DFT results

With vdW-DF3-opt2, we obtain for chalcopyrite CuGaS2 [I-42d] (remark: without LO-TO splitting) a highest-frequency Γ mode without LO–TO splitting of 347 1/cm. When CuGaS2 (I-42d) is measured, the highest zone-centre phonon is 372 cm⁻¹ (chalcopyrite, Raman spectroscopy).